DFT results

* Rh5Al3 in Cmmm, -0.5% isotropic strain within the (001) plane: DFT-r2SCAN longest center-to-vertex distance in the Al coordination polyhedron 3.189 Å, strain along the (001) plane normal 0.438 %
* DyCsSe2 in R-3m: MACE-MPA-0 (machine-learned potential) formation energy from the elements -1.74 eV atom⁻¹
* CoNi3 in I4/mmm: DFT-HSE06 (remark: doubtful: it includes the strain energy of another functional's geometry) formation energy from the elements -0.09 eV atom⁻¹
* Nb5CoZn4 in P4/mmm: DFT (LDA) (remark: doubtful) net magnetization 0.00 μB per atom
* HfZrTiNi4As3P in Pm, +1% biaxial strain in the (001) plane: DFT-PBEsol (remark: doubtful: the average over energy may be far from the value at the Fermi level itself, and can even change the other way) density of states N(E) averaged over approximately E_F ± 0.4 eV 0.416 states/eV per atom
* MgCd3ZnS3Se2 in P1, P1 order with 45% unlike pairs: HISS computed band gap 2.63 eV
* Au5Sn in R32, +3% isotropic strain within the (0001) plane: DFT-PBEsol mean biaxial stress (tension positive) 3.832 GPa
* ordered Rb0.8Cs0.2H in R-3m: vdW-DF2 (remark: doubtful) average electron effective mass 0.53 m0
* SrSnO3 in Imma: DFT-HSE06 average volume per atom 13.2 Å³/atom [experiment: SrSnO3 (Pnma): volume 13.07 Å³/atom (diffraction)]
* Sc2Ag in I4/mmm: AM05 formation energy from the elements -0.15 eV atom⁻¹
* C4H4N8 in P21/c, external pressure of 2 GPa: rVV10 average electron effective mass 1.47 m0
* WRu8 in I4/mmm, sheared by +1.5% between the [001] and [110] axes: DFT-HSE06 density of states N(E) averaged over approximately E_F ± 0.2 eV 0.829 states/eV per atom, strain-induced change in total energy 2.320 meV atom⁻¹, shearing stress (τ) 3.688 GPa
* InAl2P3 in Imm2, in the unit cell of InAl2As3: DFT-r2SCAN Debye temperature derived from elastic moduli 428.5 K
* La3YAu4Si4 in C2/m: BEEF-vdW density of states N(E) averaged over approximately E_F ± 0.4 eV 0.517 states/eV per atom
* C6H4ClN3 in P-1, external pressure of 1.5 GPa: r2SCAN+D3(BJ) average electron effective mass 3.20 m0
* WSSe in P3m1, (0001) in-plane biaxial strain of +1.5%, no out-of-plane cell relaxation: r2SCAN+D3(BJ) reciprocal of the direction-averaged inverse hole effective mass 0.799 m0, strain-induced change in total energy 7.160 meV atom⁻¹, mean biaxial stress (tension positive) 3.969 GPa